Task: estimate the HSE06@PBE result for SnSi4C5 in No. 156 ((0001) biaxial strain, ε_∥ = +1.5%, ε_⊥ = 0).
Answer: theoretical minimum direct energy gap 3.459 eV

Task: estimate the PBEsol result for MgZn2O3 in No. 164 (biaxially strained by +3% in the (0001) plane) (remark: without LO-TO splitting).
Answer: maximum zone-center phonon frequency (no LO-TO splitting) 530 cm-1

Task: estimate the PBEsol result for Cs2AgScCl6 in No. 123.
Answer: volume per atom 28.3 Å3/atom

Q: What does PBEsol give for RuCo2NiSi8 in No. 65 (biaxially strained by +2% in the (001) plane)?
A: The distance from Co to its farthest first-shell neighbor is 2.357 angstrom and the strain component in the direction normal to (001) is -2.256 %.

Q: What does HSE06 give for a 2D sheet of Zn4Se3Te?
A: The theoretical minimum direct energy gap is 2.753 eV.

Q: What does revPBE give for NiAl (nickel monoaluminide) in No. 38 (Amm2 starting geometry)?
A: The formation energy is -0.45 eV atom⁻¹.
Experiment gives NiAl (Pm-3m) a formation enthalpy of -118.5 kJ/mol (298 K).

Task: estimate the LDA result for VCl2 in C2/m (-3% biaxial strain in the (001) plane) (remark: doubtful).
Answer: hole effective mass m_h* harmonically averaged over directions 6.610 m_0

Task: estimate the PBE result for Ti2MoAlC2 in No. 186 (P = 2.5 GPa).
Answer: a-axis lattice constant 3.038 angstrom, cell length c 18.46 angstrom, D_calc 5.463 g/cm^3, mean nearest-neighbor separation 2.213 angstrom, shortest bond length from Al to its first coordination sphere 2.792 angstrom and distance from Al to its farthest first-shell neighbor 3.038 angstrom

Task: estimate the TASK result for Zn6SeTe5 in P3m1.
Answer: theoretical E_gap 2.02 eV

Task: estimate the PBE result for Ni6GeSi in P4/mmm (-1% biaxial strain in the (001) plane).
Answer: theoretical E_gap 0.00 eV

Q: What does SevenNet-0 (machine-learned potential) give for HfRhSi in P-62m (remark: without LO-TO splitting)?
A: The maximum zone-center phonon frequency (no LO-TO splitting) is 338 cm-1.

Q: What does PBEsol give for Mg3CdF8 in No. 65 (uniaxial [100] strain of +4.5%)?
A: The m_e* is 0.56 m_0.

Task: estimate the PBEsol result for willemite-II trisilicon tetranitride in No. 220 (P = 12 GPa) (remark: without LO-TO splitting).
Answer: maximum zone-center phonon frequency (no LO-TO splitting) 971 cm-1
In experiments on Si3N4 (P63/m) at ambient pressure, the highest zone-centre phonon is 1047 cm⁻¹ (Raman).

Q: What does SevenNet-0 (machine-learned potential) give for PtNiSi in No. 216 (biaxially strained by +3% in the (110) plane)?
A: The volume per atom is 14.4 Å3/atom.

Task: estimate the PET-OMat-S (machine-learned potential) result for Sr2Zr2Se3Te3 in No. 38.
Answer: volume per atom 32.1 Å3/atom

Task: estimate the PBE result for rock-salt scandium monophosphide (P = 16 GPa) (remark: without LO-TO splitting).
Answer: maximum zone-center phonon frequency (no LO-TO splitting) 384 cm-1

Task: estimate the MACE-MPA-0 (machine-learned potential) result for Ir2Pd3 in No. 71 (strained +3.6% in shear between [001] and [100]).
Answer: strain energy 3.394 meV/atom and σ_shear 2.038 GPa

Q: What does AM05 give for Cd2SSe in No. 115?
A: The C33 is 67.38 GPa, the C44 is 24.87 GPa, the Poisson's ratio ν_H in the Hill approximation is 0.354, the aggregate compressional wave velocity V_P is 3.851 km/s, the shear sound speed (polycrystalline) is 1.830 km/s and the Debye characteristic temperature from elastic data is 204.9 K.

Task: estimate the PBE result for BaCu2S3 in No. 63.
Answer: volume per atom 21.3 Å3/atom

Task: estimate the RPBE result for NaSH (sodium sulfhydrate) in No. 57.
Answer: volume per atom 18.8 Å3/atom

Task: estimate the MACE-MPA-0 (machine-learned potential) result for CdHgSe2 in No. 156.
Answer: C44 11.28 GPa, Poisson's ratio ν_H in the Hill approximation 0.352, aggregate compressional wave velocity V_P 2.967 km/s, shear sound speed (polycrystalline) 1.418 km/s and Debye characteristic temperature from elastic data 151.7 K

Q: What does GFN1-xTB (tight binding) give for h-BN in P63/mmc?
A: The G_H is 79.81 GPa, the Hill-averaged Young's modulus is 197.9 GPa, the C11 is 844.1 GPa, the C12 is 240.2 GPa, the C13 is 1.28 GPa and the C33 is 10.75 GPa.
Experiment gives it a Young's modulus of 84 GPa (hexagonal, ceramic, hot-pressed, parallel direction), a C11 of 811 GPa (hexagonal layered, inelastic x-ray scattering), a C12 of 130 GPa (hexagonal, highly oriented pyrolytic) and a C33 of 27 GPa (hexagonal layered, inelastic x-ray scattering). Experiment gives BN (cubic, F-43m) a shear modulus of 405 GPa (polycrystal, 298 K).

Task: estimate the LDA result for Mg2ZrTiO6 in No. 107 (P = 5 GPa) (remark: doubtful: it includes the strain energy of another functional's geometry).
Answer: enthalpy relative to the P4/mmm phase -240.9 meV/atom

Q: What does PET-MAD-S 1.6 (machine-learned potential) give for GaAl in No. 164 ((0001) biaxial strain, ε_∥ = +3.6%, ε_⊥ = 0)?
A: The strain energy is 17.53 meV/atom and the mean in-plane normal stress in the tension-positive convention is 4.266 GPa.

Q: What does LDA give for spinel Sc2MnSe4 (remark: doubtful: it includes the strain energy of another functional's geometry)?
A: The formation energy is -1.33 eV atom⁻¹.

Task: estimate the LDA result for hexagonal ferrous telluride in No. 194 (uniaxial [0001] strain of +0.5%).
Answer: net magnetic moment μ 0.98 Bohr magnetons per atom

Q: What does MACE-MPA-0 (machine-learned potential) give for Ca2TiSiO6 in No. 123?
A: The minimum optical phonon frequency ω_min at the Γ point (imaginary modes negative) is -157.1 cm-1.

Q: What does PBEsol give for B2 CaCd (remark: without LO-TO splitting)?
A: The maximum zone-center phonon frequency (no LO-TO splitting) is 150 cm-1.

Task: estimate the PBEsol result for Co6TiSiGe5 in No. 183 (P = 10 GPa).
Answer: a-axis lattice constant 4.848 angstrom, cell length c 7.553 angstrom, D_calc 8.562 g/cm^3, mean nearest-neighbor separation 2.381 angstrom, shortest bond length from Co to its first coordination sphere 2.343 angstrom and distance from Co to its farthest first-shell neighbor 2.523 angstrom

Task: estimate the PBEsol+D3 result for SnSiC2 in No. 160 (biaxially strained by +2.4% in the (0001) plane).
Answer: volume per atom 13.7 Å3/atom

Task: estimate the PBE result for Sc9V4Fe in No. 194.
Answer: largest local magnetic moment (spin contribution) 0.600 Bohr magnetons

Task: estimate the PBEsol+SOC result for AgPAsI in Pmm2 (remark: doubtful: it includes the strain energy of another functional's geometry).
Answer: formation energy 0.23 eV atom⁻¹